DFT results

According to r²SCAN, C7N [R3m] has a magnetic moment per atom of 0.00 μB per atom. At the r²SCAN level, Zr2NbSe [P4/nmm] shows a bulk elastic modulus of 60 GPa. At the HSE06 level, Li6C3Cl2 [P21/c] shows a calculated band gap of 3.21 eV. According to r²SCAN, germanium telluride [P63mc] (gap: HSE06, wavelength: 589, thickness: 500) has a calculated Kane energy parameter of the lowest vertical band-to-band transition of 0.15 eV. According to r²SCAN, from the optical spectrum, BSb3N [P321] (wavelength: 633, thickness: 10) has a ħω_p (Drude) of 1.61 eV. According to r²SCAN, Mg6BiSbN2 [Fm-3m] (carriers: holes, per-atom: 0.1) has a r2SCAN Tc for p-type doping of 0.1 holes per atom of 4.6 K, a superconducting Tc from an anisotropic r2SCAN calculation at a hole concentration of 0.1 per atom of 5.8 K, an EPC constant λ at a p-type doping level of 0.1 holes/atom (r2SCAN) of 0.56 and an ω_log (r2SCAN, 0.1 holes/atom) of 25.1 meV. At the r²SCAN level, the (101) surface of La2AlO4 [I4/mmm] shows a vacuum work function of 2.15 eV. According to r²SCAN+rVV10 with independent particles and HSE06's gap, at long wavelengths, Mn2ZnAl6Sb6Te3 [R3] (gap: HSE06, wavelength: 248, thickness: 500) has an index of refraction n(λ → ∞) at the independent-particle level of 2.98 and a static birefringence Δn (IPA) of 0.003. According to r²SCAN+rVV10, the (0001) Tl2PbS2 surface [R-3m] has an ionization potential (IP) of 3.82 eV. According to linear response in r²SCAN, Ru2B [P63/mmc] (spin-orbit: if heavy) has an EPC constant λ of 0.22. At the HSE06 level, YBiMgGeO6 [P21] shows a volume per atom of 11.3 Å³/atom. When Mg2Ge (Fm-3m) is measured, the thermal conductivity is 9.3 W/(m K) (300 K). According to r²SCAN, antifluorite magnesium germanide [Fm-3m] (temperature: 300) has a phonon thermal conductivity along the c axis at 300 K from r2SCAN Boltzmann transport calculations of 10.22 W/(m·K).